Cd<sub>2</sub>GeSiP<sub>4</sub> in I-4 by r²SCAN → formation energy from the elements -0.2 eV/atom
bismuth scandium aluminum oxide BiSc<sub>23</sub>Al<sub>40</sub>O<sub>96</sub> in C222 by r²SCAN → calculated energy gap 3.6 eV
ScPd<sub>6</sub>Ga intermetallic in Cmmm by r²SCAN → bulk modulus 163 GPa
strontium magnesium oxide SrMgO<sub>2</sub> in P3<sub>1</sub>21, elements: metals by r²SCAN → minimum swap energy ΔE<sub>swap</sub> over pairs of unlike atoms 2.41 eV
AgSbSe in C2/m by r2SCAN+rVV10 → average volume per atom 25 Å³/atom
Y<sub>6</sub>RhAg<sub>5</sub> intermetallic in Cmmm, (100) surface plane by r²SCAN → surface energy γ 1.0 J m⁻²
chalcostibite CuSbS2 in Pnma by HSE06 → calculated minimum vertical gap between the valence and conduction bands 1.60 eV, calculated E<sub>g</sub>^SOC 1.56 eV [observed: smallest direct gap 1.45 eV (powder, diffuse reflectance), band gap 1.5 eV]
VPt<sub>8</sub> intermetallic in I4/mmm by r2SCAN+rVV10 → elongation of the Wulff polyhedron 1.1, flatness of the minimum-surface-energy crystal shape 1, fractional area of the dominant set of symmetry-equivalent faces on the Wulff polyhedron 50 %, Wulff-shape surface energy Σγ_hkl A<sub>hkl</sub>/ΣA_hkl 2.31 J m⁻², nanoparticle formation energy (size 5 nm) -0.022 eV/atom, equilibrium crystal shape (ECS) sphericity Ψ 0.94
barium zinc oxide BaZn<sub>2</sub>O<sub>3</sub> in Immm by r2SCAN for the defects, against the other code's G0W0 band edges → p-type doping limit above the G0W0 VBM 1.05 eV, n-type pinning energy below the G0W0 conduction band minimum 0.29 eV
Zr3NiO in Cmcm by r2SCAN+rVV10 → elongation of the Wulff polyhedron 1.03, flatness of the minimum-surface-energy crystal shape 1.147, fractional area of the dominant set of symmetry-equivalent faces on the Wulff polyhedron 24 %, Wulff-shape surface energy Σγ_hkl A<sub>hkl</sub>/ΣA_hkl 2.06 J m⁻², nanoparticle formation energy (size 5 nm) -1.167 eV/atom, equilibrium crystal shape (ECS) sphericity Ψ 0.94
samarium rhodium aluminum germanide Sm<sub>2</sub>RhAl<sub>4</sub>Ge<sub>2</sub> in I4/mmm by r²SCAN (remark: 4f levels left out) → calculated energy gap 0.0 eV
calcium niobium oxide Ca<sub>2</sub>Nb<sub>3</sub>O<sub>8</sub> in C2/m, (22-1) surface plane by r²SCAN → surface energy γ 0.9 J m⁻²